Y2Au3GaAl4 (P-4m2, No. 115) by DFT-r2SCAN => formation energy -0.74 eV per atom
Sr2CoWO6 (P21/c) by r2SCAN+U => elastic modulus c11 242 GPa, elastic modulus c12 95.4 GPa, elastic modulus c13 124 GPa, elastic modulus c22 235 GPa, elastic modulus c23 102 GPa, elastic modulus c33 222 GPa
CoTaWO6 (P4_2nm, No. 102) by r2SCAN+U shifted to the HSE06 gap => long-wavelength refractive index 2.41, high-frequency dielectric constant 5.82, RI at 589 nm 2.61, optical anisotropy Δn in the long-wavelength limit 0.033, birefringence at 589 nm 0.120, direct absorption edge (α = 1 μm⁻¹) 2.14 eV
Cs3GeTe3 (C2/c, No. 15) by r2SCAN+rVV10 => hole effective mass at 23° from the c* axis 1.7 mₑ, hole effective mass at 6° from [10−1] 7.2 mₑ, m*_h,b 16 mₑ
Sr3RhZn2 (Pnma, No. 62) by DFT-r2SCAN => Rh-site V_zz 3.58 ×10²¹ V/m², quadrupole asymmetry parameter for rhodium 0.36
Ba2Pd3Si5 (Ibam, No. 72) by DFT-r2SCAN => mean net atomic charge of Ba from Bader analysis 1.23 e, mean net atomic charge of Pd from Bader analysis -0.81 e, mean net atomic charge of Si from Bader analysis -0.01 e
Fe5Al4 (I4/mmm, No. 139) by DFT-r2SCAN => net magnetization 1.38 Bohr magnetons per atom
Ca2Rh3GaSi4 (P-4m2, No. 115) by DFT-r2SCAN => magnitude of the Ga quadrupole coupling constant 11.2 MHz, highest pure quadrupole resonance frequency of gallium 5.62 MHz
C18H18N2O8 (P-1, No. 2) by r2SCAN+rVV10 => per-atom electron population of the occupied C(2p) states 2.6, centre of gravity of the occupied C 2p states with respect to the top of the valence band -4.68 eV, per-atom electron population of the occupied H(1s) states 0.6, centre of gravity of the occupied H 1s states with respect to the top of the valence band -5.43 eV, per-atom electron population of the occupied O(2p) states 4.7, centre of gravity of the occupied O 2p states with respect to the top of the valence band -3.33 eV
LaFeO3 (lanthanum ferrite) (Imma, No. 74) by r2SCAN+U => maximum sphere-projected spin moment 3.92 μ_B, splitting between spin-up and spin-down bands averaged over the top 1 eV of filled states 0.041 eV, mean spin splitting ⟨ΔE_s⟩ of the empty bands (lowest 1 eV) 0.014 eV, energy difference E_non-AM − E_AM between the most stable non-altermagnetic and altermagnetic orders 66 meV per magnetic atom [expt.: LaFeO3 (Pnma): ordered moment = 4 μB (for Fe, 290 K, neutron powder diffraction)]
Sc6Sn2P (P-62m, No. 189) by DFT-r2SCAN => product of resistivity and electron mean free path along the least favourable axis 36.3 ×10⁻¹⁶ Ω m², degree of transport spin polarisation 34 %
Ho3AlC (Pm-3m) by DFT-r2SCAN => elastic modulus c11 195 GPa, elastic modulus c12 33.6 GPa, elastic modulus c44 67.1 GPa
Ca3Rh2(SeO3)6 (R-3c, No. 167) by DFT-r2SCAN => first-neighbor distance r(Se–O) 1.66 Å, first-neighbor distance r(Rh–O) 2.03 Å, first-neighbor distance r(Ca–O) 2.42 Å
K2Ir(IO3)6 (R-3, No. 148) by DFT-r2SCAN => mean Bader atomic volume of potassium 19.5 Å³, mean Bader atomic volume of iridium 12.0 Å³, mean Bader atomic volume of iodine 16.3 Å³, mean Bader atomic volume of oxygen 14.8 Å³
SrBiMn2O6 (Cm, No. 8) by r2SCAN+U => elastic modulus c46 1.0 GPa
SrCu2(BO3)2 (SCBO) (I4/mcm, No. 140) by r2SCAN+U => mean atomic volume 12.3 Å³ per atom [expt.: volume = 12.25 Å³/atom (diffraction)]